Simulation summary

NdY2ZrCr6Mn2Al6C6 (space group Cm) | r²SCAN | shear modulus μ 99 GPa | E 234 GPa
Co6Hf2SiW4 (space group R-3m) | r²SCAN | shear modulus μ 148 GPa | E 373 GPa
Hg5W18O54 (space group P31m) | HSE06 | magnetization M 0.00 μB per atom
Mn8Si (space group P1) | r²SCAN | V/N 13.5 Å3/atom
ScFe10Co5Be32 (space group F-43m), element: Fe | r2SCAN, calibrated | ⁵⁷Fe Mössbauer isomer shift δ 0.15 mm/s
Al2NbO5 (space group P21/c) | r²SCAN | formation energy per atom -3.08 eV/atom
BeLiO4Sb (space group Pnma) | r2SCAN+rVV10 | bulk modulus B0 153 GPa
Cu2NiO5W (space group P4/nmm) | r2SCAN+U | magnetization M 0.00 μB per atom
VF2 (space group P-3m1) | r2SCAN+rVV10 | density 4.09 g/cm3 | atomization energy per atom 5.19 eV/atom; vs experimental value: VF2 (P42/mnm): density 3.96 g/cm³ (293 K)
AsFeTi (space group Pnma), double counting: fixed, bands: pbesol, kelvin: 600 | PBEsol+DMFT at 600 K with a fixed double counting | magnetic-ion share of the DMFT DOS at the gap edge where that share is smaller (0 if gapless or if a wide band sets the gap) 0.00 %
Fe8Mo4Y (space group I4/mmm) | r²SCAN | magnetization M 1.38 μB per atom
AuBiEuO6Y (space group P1) | r²SCAN | calculated bandgap 0.22 eV
(101)-oriented B3Mn4V surface (space group I4/mcm) | r²SCAN | surface formation energy 2.91 J m-2
Mo4O27Tc6 (space group P-3m1) | r2SCAN+U | maximum local magnetic moment 0.53 Bohr magnetons | magnetisation μ0M 0.05 T | magnitude of the spin polarisation P at the Fermi energy 4 % | E(lowest non-FM order) − E(FM) -19 meV per magnetic atom
As3ScSrZr (space group P2_1/m) | r²SCAN | density 5.28 g/cm3 | atomization energy per atom 4.78 eV/atom | electronic DOS g(EF) 0.138 per eV per atom
AsLiMn (space group P4/nmm) | r²SCAN | maximum local magnetic moment 3.80 Bohr magnetons | magnetisation μ0M 0.00 T; vs experimental value: ordered moment 3.72 μB (tetragonal, antiferromagnetic, for Mn, 1.6 K, neutron powder diffraction)
GaNbO5Sb (space group P2_1/c) | r2SCAN+rVV10 | formation energy per atom -2.14 eV/atom
anhydrite (anhydrous calcium sulfate) (space group Cmcm) | r²SCAN | shear modulus μ 34 GPa | E 87 GPa; vs experimental value: shear modulus 34 GPa (anhydrite), Young's modulus 87 GPa (anhydrite)
akimotoite (magnesium metasilicate) | r²SCAN | calculated bandgap 7.12 eV; vs experimental value: MgSiO3 (enstatite, Pbca): band gap 8.8 eV (300 K, normal-incidence specular reflectance)
C2CuNi2 (space group P-3m1) | r2SCAN+rVV10 | density 6.55 g/cm3 | E_hull (compound itself excluded from the hull) 118 meV atom⁻¹ | atomization energy per atom 5.76 eV/atom | electronic DOS g(EF) 0.55 per eV per atom
CoPd6B3 (space group P63mc) | r²SCAN | calculated bandgap 0.00 eV
MoNb2O7 (space group P1) | r2SCAN+rVV10 | V/N 11.7 Å3/atom
B10C2Ti7 (space group P-6m2), partner: Ti(0001), face: (0 0 1) | a learned potential, on a structure that it relaxed and DFT didn't | work of adhesion to Ti(0001) from a machine-learning potential (structure relaxed with the potential, not with DFT) 8.58 J m-2
CoO4PdSr2 (space group I4/mmm) | HSE06 | calculated bandgap 2.54 eV
α-beryllium dichloride (space group Ibam) | optB86b-vdW | V/N 21.8 Å3/atom; vs experimental value: volume 22.58 Å³/atom (diffraction)
Mn4NiIr2Ga (space group I-4m2) | r²SCAN | magnetization M 0.07 μB per atom
GeSe2 (space group P42/nmc), no spin | r2SCAN+rVV10 | V/N 25.6 Å3/atom
Cr2F5KO (space group P4/mmm) | r2SCAN+U | maximum local magnetic moment 2.30 Bohr magnetons | magnetisation μ0M 0.00 T | E(lowest non-FM order) − E(FM) -98 meV per magnetic atom
I4KP3 (space group P-1) | r²SCAN | density 3.48 g/cm3 | E_hull (compound itself excluded from the hull) 44 meV atom⁻¹ | atomization energy per atom 2.44 eV/atom
AgAs3Ge4 (space group P-43m) | r²SCAN | V/N 24.8 Å3/atom
BiH2O5Ru (space group Cc) | r²SCAN | magnetization M 0.00 μB per atom
vanadium(IV) oxide (space group Pmn2_1) | r2SCAN+U | density 4.65 g/cm3; vs experimental value: VO2 (monoclinic, P21/c): density 4.65 g/cm³ (X-ray density)